{"compound": "alpha-cobalt metal", "space_group": "P6_3/mmc, hexagonal", "system": "(0001) slab, 5.9-Å-thick slab", "lab value": "work function 5.1 eV (hcp, (0001) face, 300 K, photoemission)", "method": "DFT (PBEsol)", "E_vac − EF [eV]": 5.16}
{"compound": "L10-ordered MnGa", "system": "(110) slab, 5.8-Å-thick slab", "method": "DFT (PBE)", "E_vac − EF [eV]": 4.50}